DFT results

r2SCAN0 gives alpha-CsCl (Pm$\bar{3}$m, No. 221) (r2SCAN+rVV10 optimized structure) a calculated band-gap energy of 7.69 eV. Experiment gives it a band gap of 8.3 eV.
MS2 predicts that alpha-Dy has an a-axis length of 3.562 Å and a c-axis lattice parameter of 5.541 Å. In experiments on it, a = 3.59 Å (hexagonal).
HISS gives MgS (F$\bar{4}$3m, No. 216) (r2SCAN-optimized structure) a calculated E$_g$^dir of 5.09 eV.
r2SCANh gives MnP-type NiSi an E$_f$ of -0.50 eV/atom. Experiment gives it a formation enthalpy of -85.9 kJ/mol.
HSE06 hybrid DFT predicts that beta-brass (ZnCu) has an a-axis length of 2.962 Å. Experiment gives it a = 2.94 Å (β-brass, CsCl type, 298 K).
optB86b-vdW gives Cu$_3$Ba$_2$O$_4$Cl$_2$ (I4/mmm, No. 139) a volume of 19.2 Å³ per atom. Experimentally, it has a volume of 19.10 Å³/atom (diffraction).
DFT-LDA predicts that C54-TiSi$_2$ has an elastic tensor component C$_{33}$ of 442 GPa, an elastic tensor component C$_{44}$ of 78.6 GPa and an elastic tensor component C$_{66}$ of 127 GPa.
DFT-LDA predicts that wolframite-type TaInO$_4$ has an E$_f$ of -2.67 eV/atom.
DFT (PBEsol) predicts that L12 FeNi3 (Pm-3m) has an a-axis length of 3.489 Å. Measurements on it find a = 3.54 Å (L1_2).
vdW-DF2 gives GaCr$_2$C (P6$_3$/mmc, No. 194) a compression modulus of 127 GPa. In experiments on it, the bulk modulus is 188 GPa (powder, synchrotron XRD in a diamond anvil cell to 50 GPa).
revTPSS gives MgCa$_2$Si$_2$O$_7$ (P$\bar{4}$2$_1$m, No. 113) an elastic tensor component C$_{33}$ of 150 GPa, an elastic tensor component C$_{44}$ of 25.8 GPa and an elastic tensor component C$_{66}$ of 58.8 GPa. As measured, MgCa2Si2O7 (P-421m) has a C33 of 151 GPa (295 K, piezoelectric resonance), a C44 of 30 GPa (295 K, piezoelectric resonance) and a C66 of 54 GPa (295 K, piezoelectric resonance).
r2SCAN+rVV10 gives SnSr$_2$Se$_5$ (P2$_1$2$_1$2, No. 18) a volume of 27.0 Å³ per atom. Experiment gives it a volume of 26.99 Å³/atom (293 K, diffraction).
B3LYP gives β-Ga$_2$O$_3$ (C2/m, No. 12) an a-axis length of 12.402 Å, a b lattice parameter of 3.068 Å, a c-axis lattice parameter of 5.852 Å and a beta of 103.81 deg. As measured, Ga2O3 (C2/m) has a = 4.982, c = 13.433 Å (298 K, on the paper's own axes).
optB88-vdW gives TiEuO$_3$ (Pm$\bar{3}$m, No. 221) a shear modulus of a randomly oriented polycrystal of 105 GPa, an isotropic modulus of elasticity E of 265 GPa, a Poisson coefficient ν in the isotropic approximation of 0.263, an elastic tensor component C$_{11}$ of 346 GPa, an elastic tensor component C$_{12}$ of 106 GPa and an elastic tensor component C$_{13}$ of 106 GPa. Experiment gives it a Young's modulus of 280 GPa (from the resonant ultrasound elastic moduli of Li et al.), a C11 of 307.2 GPa (cubic perovskite, single crystal, 288 K, resonant ultrasound spectroscopy) and a C12 of 107.1 GPa (at 288 K, by resonant ultrasound spectroscopy, on a single crystal).
revPBE, Reuss's bound, as under hydrostatic pressure gives TbPO$_4$ (I4$_1$/amd, No. 141) a compression modulus of 114 GPa.
QSGW with the vertex gives spinel In$_2$HgS$_4$ (r2SCAN-optimized structure) a calculated E$_g$^dir of 1.86 eV. In the lab, it shows a smallest direct gap of 1.75 eV (optical reflection).
HSE06 hybrid DFT gives rock-salt SnTe a volume of 32.1 Å³ per atom. In experiments on it, the volume is 31.45 Å³/atom (diffraction).
r2SCANh gives KB$_3$O$_5$ (P2$_1$/c, No. 14) an a-axis length of 9.291 Å, a b lattice parameter of 6.637 Å, a c-axis lattice parameter of 21.081 Å and a beta of 94.39 deg.
rev-vdW-DF2 predicts that Cu$_2$PbO$_2$ (C2/c, No. 15) has an a-axis length of 8.170 Å, a b lattice parameter of 8.351 Å, a c-axis lattice parameter of 6.077 Å and a beta of 132.66 deg. Experimentally, Cu2PbO2 (C2/c) has a = 8.223, b = 8.289, c = 6.015 Å (diffraction, on the paper's own axes).
HSEsol predicts that columbite-type Nb$_2$MgO$_6$ has a calculated E$_g$^dir of 5.30 eV. When it is measured, the optical gap is 4.2 eV (single crystal, 15 K, optical absorption edge).
DFT-LDA predicts that rhombohedral Bi$_2$Te$_3$ has an elastic tensor component C$_{33}$ of 52.7 GPa, an elastic tensor component C$_{44}$ of 36.2 GPa and an elastic tensor component C$_{66}$ of 29.6 GPa. As measured, it has a C33 of 47.68 GPa (single crystal, 300 K, sound velocity), a C44 of 27.4 GPa (at room temperature, on a single crystal) and a C66 of 23.35 GPa (single crystal, 300 K, sound velocity).
RPA gives Heusler SnVNi$_2$ (Fm$\bar{3}$m, No. 225) (r2SCAN-optimized structure) (remark: from white Sn) an E$_f$ of -0.18 eV/atom.
DFT (PBE) predicts that alpha-NiS (P6$_3$/mmc, No. 194) has a shear modulus of a randomly oriented polycrystal of 16.5 GPa, an isotropic modulus of elasticity E of 47.6 GPa, a Poisson coefficient ν in the isotropic approximation of 0.442, an elastic tensor component C$_{11}$ of 176 GPa, an elastic tensor component C$_{12}$ of 139 GPa and an elastic tensor component C$_{13}$ of 98.2 GPa.
BLYP predicts that beta-SnAg$_8$Se$_6$ (remark: it relaxed far from the starting structure) has an E$_f$ of -0.18 eV/atom. In experiments on it, the formation enthalpy is -0.2214 eV/atom (298 K, EMF).
r2SCAN meta-GGA gives KOH (P2$_1$/c, No. 14) an energy of cohesion of 3.45 eV/atom. When KOH (P21/m) is measured, the cohesive energy is 980.82 kJ/mol, or 3.3885 eV per atom (enthalpy of atomisation at 298.15 K).
PBE+D3 gives VGdO$_4$ (I4$_1$/amd, No. 141) (remark: in its own antiferromagnetic order) a magnetic moment per atom of 0.00 μ_B/atom.
DFT-LDA predicts that WCa$_3$O$_6$ (P2$_1$/c, No. 14) has a volume of 12.2 Å³ per atom. Measurements on WCa3O6 (P21/c) find a volume of 12.91 Å³/atom (diffraction).
rVV10 gives perovskite ScLaO$_3$ an a-axis length of 5.851 Å, a b lattice parameter of 8.161 Å and a c-axis lattice parameter of 5.723 Å. Measurements on ScLaO3 (Pnma) find a = 5.791, b = 8.095, c = 5.68 Å (diffraction, on the paper's own axes).
PET-OMATPES (a learned potential that was trained on r2SCAN), at its own relaxed structure and not DFT's predicts that PbB$_4$O$_7$ (Pmn2$_1$, No. 31) has an E$_f$ of -2.42 eV/atom. As measured, it has a formation enthalpy of -2858 kJ/mol (298 K).
rVV10 predicts that Heusler Pd2ZrAl (Fm-3m) has an a-axis length of 6.499 Å. Measurements on it find a = 6.394 Å (polycrystal, powder X-ray diffraction).
HSEsol predicts that stannite ZnCu$_2$GeSe$_4$ has an E$_f$ of -0.49 eV/atom.
PBE0 predicts that sillenite-type Bi$_{12}$GeO$_{20}$ has a shear modulus of a randomly oriented polycrystal of 29.7 GPa, an isotropic modulus of elasticity E of 76.1 GPa, a Poisson coefficient ν in the isotropic approximation of 0.281, an elastic tensor component C$_{11}$ of 121 GPa, an elastic tensor component C$_{12}$ of 26.6 GPa and an elastic tensor component C$_{13}$ of 26.6 GPa. In experiments on Bi12GeO20 (I23), the shear modulus is 32 GPa, the Young's modulus is 82 GPa, the Poisson's ratio is 0.28, the C11 is 128.48 GPa (single crystal) and the C12 is 29.42 GPa (single crystal).